| formula | symmetry | case | functional | remark | result | lab value |
|---|---|---|---|---|---|---|
| hexagonal SrPdZn | P6̄m2 | - | r2SCAN | - | room-temperature resistivity 10.2 micro-ohm cm | - |
| CsKBr2 | R-3m | at 1 GPa | PET-MAD-S 1.6 (machine-learned potential) | - | lowest optical phonon frequency at Γ (imaginary shown as negative) 67.70 cm^-1 | - |
| cubic Ag₃NbS₄ | I4̄3m | - | PBEsol | - | theoretical min. direct gap 1.088 eV | - |
| orthorhombic YNi₄Si | Cmmm | - | PBEsol | - | average volume per atom 13.1 A^3/atom | - |
| tetragonal RbAuC₂ | P4/mmm | -4.5% axial strain along [001] at fixed cross-section | PET-OMat-S+D3(BJ) (machine-learned potential) | - | strain energy E_s 70.79 meV/atom; axial stress under uniaxial loading (tensile positive) -21.09 GPa | - |
| monoclinic CsRbTlInO₄ | P2/m | - | r²SCAN+D4 | - | formation energy from the elements -1.42 eV per atom | - |
| hexagonal GaTe | P63/mmc | -2.4% uniaxial strain along [1-100] | rVV10 | without LO-TO splitting | top zone-centre optical mode 268 cm^-1 | GaTe (P63/mmc): highest zone-centre phonon 287 cm⁻¹ (by Raman spectroscopy, on a film) |
| tetragonal BaAuSiGe₂ | I4mm | - | LDA | - | electronic DOS in a window of about ±0.2 eV centered on the Fermi energy 0.239 states/eV per atom | - |
| hexagonal Ti₄InGeC₂ | P6̄m2 | - | r2SCAN | - | phonon-limited basal-plane resistivity at 300 K 16.53 micro-ohm cm; c-axis ρ_e-ph at 300 K 38.43 micro-ohm cm; total EPC strength λ 0.271; electron mean free path at 300 K 9.477 nm | - |
| orthorhombic Al₄GaSb₄As | Imm2 | - | r2SCAN | - | theoretical min. direct gap 1.005 eV | - |
| orthorhombic NbTaWMo | Cmm2 | - | PBEsol+DMFT | - | maximum PM-phase persistent d-shell moment 0.059 μB; max. instantaneous d moment 1.750 μB; quasiparticle mass renormalization 1.047 | - |
| cubic Mn₂FeGa | - | - | HSE06 | doubtful | formation energy from the elements 0.07 eV per atom | - |